In experiments on TiO2 (P42/mnm), the volume is 10.40 Å³/atom (diffraction). With HSE06+D3, we obtain for rutile TiO2 (P42/mnm) a mean atomic volume of 10.1 Å^3/atom.
With Boltzmann equation in r2SCAN+rVV10, we obtain for Cs₂RbBiTe₃ (P2₁3) (temperature: 300) a direction-averaged lattice thermal conductivity κL at 300 K from dispersion-corrected r2SCAN of 0.15 W/mK, a lowest principal lattice thermal conductivity at 300 K from the phonon Boltzmann equation with r2SCAN force constants of 0.15 W/mK, a κL,max/κL,min at 300 K (r2SCAN, BTE) of 1.00, an average phonon broadening relative to mode frequency at 300 K from the BTE with the r2SCAN functional of 7.05 % and a relative coherence contribution to the lattice thermal conductivity at 300 K (BTE, r2SCAN) of 60.96 %.